Within PBEsol, GeSi2N4 (P2_1/m) (ε_biax = +1% in the (100) plane) is found to have a calculated Eg^dir of 3.425 eV.

InTe (P6_3/mmc) (ε_biax = -3.6% in the (0001) plane) was studied in r2SCAN+D3(BJ), where its calculated Eg^dir equals 1.542 eV. Experimentally, InTe (P63/mmc) has a band gap of 1.8 eV (film, 2 layers, scanning tunnelling spectroscopy).